DFT results

compound  space group  theory  remark  result  measured
Ca2U2O7  No. 227  DFT-r2SCAN  -  maximum local magnetic moment 0.87 μB; magnetization 0.00 T; FM stabilisation energy against the most favourable competing order -4 meV per magnetic atom  -
Y2ThNi2  No. 12  DFT-r2SCAN  -  maximum local magnetic moment 0.14 μB; magnetization 0.06 T; abs((N_↑ − N_↓)/(N_↑ + N_↓)) at E_F 21 %  -
Hg2Ni2O7  No. 227  DFT-r2SCAN  -  maximum local magnetic moment 0.38 μB; magnetization 0.20 T; abs((N_↑ − N_↓)/(N_↑ + N_↓)) at E_F 97 %; FM stabilisation energy against the most favourable competing order 15 meV per magnetic atom  -
Sc6RuSb2  P-62m  DFT-r2SCAN  the magnetic order is undecided  maximum local magnetic moment 0.17 μB; magnetization 0.03 T; abs((N_↑ − N_↓)/(N_↑ + N_↓)) at E_F 25 %; FM stabilisation energy against the most favourable competing order 1 meV per magnetic atom  -
Sc3Hf6Co8  P2/m  DFT-r2SCAN  -  maximum local magnetic moment 1.41 μB; magnetization 0.28 T; abs((N_↑ − N_↓)/(N_↑ + N_↓)) at E_F 57 %; FM stabilisation energy against the most favourable competing order 12 meV per magnetic atom  -
MgCoIr  No. 63  DFT-r2SCAN  -  maximum local magnetic moment 1.82 μB; magnetization 0.00 T; abs((N_↑ − N_↓)/(N_↑ + N_↓)) at E_F 0.00 %; FM stabilisation energy against the most favourable competing order -20.5 meV per magnetic atom  -
V5Ni2Ru  Pmm2  DFT-r2SCAN  the magnetic order is undecided  maximum local magnetic moment 0.54 μB; magnetization 0.00 T; abs((N_↑ − N_↓)/(N_↑ + N_↓)) at E_F 0.00 %; FM stabilisation energy against the most favourable competing order -3 meV per magnetic atom  -
CsV14S4  No. 123  DFT-r2SCAN  the magnetic order is undecided  maximum local magnetic moment 0.93 μB; magnetization 0.03 T; abs((N_↑ − N_↓)/(N_↑ + N_↓)) at E_F 22 %  -
MnFeCoSb  No. 11  DFT-r2SCAN  -  maximum local magnetic moment 3.58 μB; magnetization 1.64 T; abs((N_↑ − N_↓)/(N_↑ + N_↓)) at E_F 45 %; FM stabilisation energy against the most favourable competing order 12 meV per magnetic atom  -
La3MnW5ReO24  No. 1  DFT-r2SCAN  the magnetic order is undecided  maximum local magnetic moment 4.24 μB; magnetization 0.12 T; FM stabilisation energy against the most favourable competing order -1 meV per magnetic atom  -
La12Ta3ReO28  Pm  r2SCANh  the magnetic order is undecided  maximum local magnetic moment 0.87 μB; magnetization 0.04 T  -
ordered MgCoSn0.5Ge0.5  No. 129  DFT-r2SCAN  -  maximum local magnetic moment 1.01 μB; magnetization 0.00 T; abs((N_↑ − N_↓)/(N_↑ + N_↓)) at E_F 0.00 %; FM stabilisation energy against the most favourable competing order -23 meV per magnetic atom  -
copper(II) metavanadate  No. 2  r2SCAN+U+rVV10  -  maximum local magnetic moment 0.71 μB; magnetization 0.00 T; FM stabilisation energy against the most favourable competing order -4 meV per magnetic atom  CuV2O6 (triclinic, P-1): ordered moment = 0.72 μB (for Cu, 0 K, powder neutron diffraction with NMR extrapolation)
FeAl7Nb8O32  No. 6  DFT-r2SCAN  -  maximum local magnetic moment 3.84 μB; magnetization 0.00 T; FM stabilisation energy against the most favourable competing order -1 meV per magnetic atom  -
KBa2MgMn4As5  No. 99  r2SCAN+rVV10  -  maximum local magnetic moment 3.97 μB; magnetization 0.00 T; FM stabilisation energy against the most favourable competing order -427 meV per magnetic atom  -
Gd8RuTa7O32  No. 5  DFT-r2SCAN  the magnetic order is undecided  maximum local magnetic moment 6.87 μB; magnetization 0.06 T; FM stabilisation energy against the most favourable competing order -2 meV per magnetic atom  -